{"formula": "Ba2NiF6", "sg": "No. 164", "xc": "LDA+U", "atomic volume [Å³/atom]": 13}
{"formula": "Al2Nb2C3", "sg": "No. 12", "xc": "r2SCAN", "atomic volume [Å³/atom]": 12}
{"formula": "δ-Pd2Al3", "sg": "No. 164", "xc": "MACE-MPA-0 (machine-learned potential)", "atomic volume [Å³/atom]": 16}
{"formula": "anti-CdI2-type tantalum hemicarbide", "xc": "r2SCAN", "atomic volume [Å³/atom]": 14, "experimental value": "volume 13.77 Å³/atom (293 K, diffraction)"}
{"formula": "VCu8", "sg": "No. 139", "xc": "MACE-MPA-0 (machine-learned potential)", "remark": "not the ground state", "atomic volume [Å³/atom]": 12}
{"formula": "Al5As2Sb3", "sg": "No. 8", "xc": "PET-OMat-S (machine-learned potential)", "atomic volume [Å³/atom]": 27}
{"formula": "AgZn2GaSe4", "sg": "No. 42", "xc": "optPBE-vdW", "atomic volume [Å³/atom]": 25}
{"formula": "A15 Nb3Pt", "sg": "Pm-3n", "xc": "r2SCAN-L", "atomic volume [Å³/atom]": 17, "experimental value": "volume 17.13 Å³/atom (diffraction)"}
{"formula": "Au2GeBi2", "sg": "P-1", "xc": "MACE-MPA-0 (machine-learned potential)", "atomic volume [Å³/atom]": 24}
{"formula": "TiCoGa2", "sg": "No. 63", "xc": "MACE-MPA-0 (machine-learned potential)", "atomic volume [Å³/atom]": 14}
{"formula": "MnP-type iridium monosilicide", "sg": "No. 62", "xc": "r2SCAN", "atomic volume [Å³/atom]": 14, "experimental value": "volume 13.99 Å³/atom (diffraction)"}
{"formula": "Rb2PuO2Br4", "sg": "No. 12", "xc": "PBEsol", "atomic volume [Å³/atom]": 30}